First-principles data

crystal  symmetry  system  functional  remark  result  measured
beta-Ag₂Se(100) surface  -  9.0 Å thick  rSCAN  -  ionization energy 5.65 eV  -
ZrMoSe₂Te₂  Cm  freestanding sheet, 1 monolayer  PBE+D3(BJ)  -  mean distance to the nearest neighbour 2.657 Å; height between the outermost atoms 4.098 Å; lattice constant a 3.210 Å; lattice constant b 6.321 Å  -
4H-Ge(0001) surface  -  hydrogen-terminated film, 20.0 Å thick  revPBE  -  electron affinity 4.16 eV  -
LaRhGe3  I4mm  (100) surface, 4.4 Å film  DFT (PBEsol)  -  density of states within about 0.2 eV of the Fermi level 0.701 states/eV per atom  -
GaAl2As3  I-4m2  (100) surface, 4.0 Å film  HSE06@PBE  -  theoretical smallest direct gap 2.543 eV  -
LiBiO3  R-3c  (11-20) surface, 5.5 Å film  r2SCAN meta-GGA  -  ionization energy 7.35 eV  -
GeP  C2/m  freestanding sheet, 1 monolayer  PBE+D3(BJ)  doubtful: the result may owe much to the strain of another method's geometry  hole mass (harmonic mean over directions) 0.400 m_e  -
fcc Au(001) surface  -  12.5 Å thick  DFT (PBEsol)  -  density of states within about 0.2 eV of the Fermi level 0.327 states/eV per atom  -
AgAl  P-6m2  (11-20) surface, 8.8 Å film  DFT (PBE)  doubtful: it includes the strain energy of another functional's geometry  surface energy 0.87 J/m2  -
CdZnSeTe  P3m1  Bi replacing Cd (next to 4 Te), on 1 of 8 sublattice sites  DFT (PBE)  doubtful: the moment doesn't fit the electron count, so bands are partly filled on this k-mesh  net spin moment of the cell 0.693 μB; largest spin moment on one atom 0.398 μB  -
Ba₄Ti₂PtO₁₀  Cmce  -  revPBE  doubtful: it includes the strain energy of another functional's geometry  formation energy -2.61 eV/atom  -
ordered In₀.₅Al₀.₅Sb  R3m  -  DFT-LDA  -  lattice constant a 4.449 Å; lattice constant c 21.79 Å  -
half-Heusler MnPtSb  -  neutral Sb self-interstitial, 24-atom supercell  DFT (PBE)  -  density of states within about 0.4 eV of the Fermi level 0.381 states/eV per atom; spin polarisation near the Fermi level 10.31 %; net spin moment of the cell 33.32 μB; largest spin moment on one atom 3.969 μB  -
Pt₂Au  C2/c  -  r2SCAN meta-GGA  -  mean distance from Pt to its 12 nearest neighbours 2.826 Å  -
rocksalt LiF  -  neutral F vacancy, 54-atom supercell  r2SCAN meta-GGA  -  net spin moment of the cell 1 μB; largest spin moment on one atom 0.017 μB  -
SnPb₃S₂Se₂  -  freestanding sheet  WC  doubtful  electron affinity 3.25 eV  -
Be2Al3GaO8  Pm  Si substituting for Al (site 2 of 3), 1 in 9  DFT (PBE)  -  substitution energy 2.62 eV  -
Au3CuSn4  C2/m  -  PET-OMAD-S (machine-learned potential)  without LO-TO splitting  highest zone-center phonon frequency 204 cm-1  -
B3 AlSb(110) surface  -  8.8 Å thick  HSE06@PBE  -  ionization energy 5.19 eV  ionisation energy 5.22 eV ((110) face)
zincblende GaP(110) surface  F4̄3m  21.1 Å thick  DFT (PBEsol)  -  surface energy 0.89 J/m2  surface energy 1.9 J/m² (zinc-blende, (110) face)
SnNbVS₆  Cm  neutral S vacancy (next to 2 Nb and 1 Sn), 27-atom supercell  PBE+D3(BJ)  -  mean outward shift of the defect site's first shell of neighbours 0.281 Å; largest shift of a host atom 0.334 Å  -
graphite (C)  P6₃/mmc  -  rVV10  -  lattice constant a 2.470 Å; lattice constant c 6.763 Å  a = 2.461, c = 6.709 Å (graphite, undoped, well-annealed natural graphite)
GeSi2C2Sn  Cm  (010) surface, 3.5 Å film  DFT (PBEsol)  -  theoretical smallest direct gap 1.400 eV  -
ordered Ba₀.₅Sr₀.₅Sb₃  P4/mmm  -  DFT (PBEsol)  doubtful  density of states within about 0.4 eV of the Fermi level 0.589 states/eV per atom  -